CdCoTc2O6 (Pmc21) by r2SCAN+U → net spin moment 0.00 μB per atom
monoclinic silver sulfide by DFT (PBEsol) → atomic volume 18.5 Å³/atom [lab value: volume 18.93 Å³/atom (diffraction)]
rubidium vanadium fluoride (RbVF6) (F-43m) by r2SCAN+rVV10 → net spin moment 0.00 μB per atom
calcium manganese oxide (Ca3Mn2O7) (I4/mmm) by r2SCAN linear response → magnon bandwidth from linear-response theory 47 meV, θCW (linear response) -402 K, spin-wave velocity (linear response) 17.5 km/s
IrSiO4 (P-421m) by DFT (PBE) → net spin moment 0.00 μB per atom
yttrium aluminum oxide (Y3AlO6) (Cmc2_1) by DFT (PBE) → ΔEf -3.43 eV/atom
Y-Sc-Pd compound YScPd (Pnma) by DFT (PBEsol) → atomic volume 22.1 Å³/atom
potassium sodium oxide (KNa5O3) (C2/m) by DFT (PBE) → net spin moment 0.00 μB per atom
CoFeO(PO4) (Imma) by r2SCAN meta-GGA → maximum atomic magnetic moment μ_max 3.79 μB, Js 0.20 T, Fermi-level spin polarization magnitude 62 %, ferromagnetic stabilization energy relative to the lowest competing magnetic order -74 meV per magnetic atom
alpha-cesium lead iodide (Pm-3m) by HSE06 hybrid DFT → calculated band gap 1.80 eV
silane (SiH4) (I-42m) by r2SCAN+D3 → E_latt 19.8 kJ mol⁻¹
TeO2 (P3121) by r2SCANh → atomic volume 15.7 Å³/atom [lab value: TeO2 (P41212): volume 14.70 Å³/atom (diffraction)]
Ag2CuSbS3 (Cc) by r2SCAN+rVV10 → calculated band gap 0.88 eV
beryllium tungstate (BeWO4) (P-1) by HSE06 hybrid DFT → atomic volume 10.5 Å³/atom
vanadium molybdenum carbide (V4MoC5) (P-6m2) by DFT (PBE) → ΔEf -0.38 eV/atom
manganese molybdenum oxide (MnMo2O7) (C2/m) by r2SCAN+U → net spin moment 0.00 μB per atom